{"formula": "monoclinic LaTaO4", "sg": "P21/c", "case": "+0.75% uniaxial strain along [100]", "experiment": "LaTaO4 (monoclinic P21/c): a = 7.63, b = 5.579, c = 7.822 Å (ceramic, 303 K, powder diffraction, on the paper's own axes)", "xc": "GGA-PBEsol", "a-axis length [Å]": 7.685, "lattice constant b [Å]": 5.521, "cell parameter along the c axis [Å]": 7.780, "density [g cm⁻³]": 7.872, "average nearest-neighbour interatomic distance [Å]": 2.032, "shortest O–neighbor distance in the first coordination shell [Å]": 1.927}
{"formula": "hexagonal zinc silicon nitride", "sg": "P-6m2", "xc": "r2SCAN+rVV10", "a-axis length [Å]": 3.154, "cell parameter along the c axis [Å]": 5.441, "density [g cm⁻³]": 4.302, "average nearest-neighbour interatomic distance [Å]": 1.821, "shortest Si–neighbor distance in the first coordination shell [Å]": 1.821, "d_max from Si to its first coordination shell [Å]": 1.821}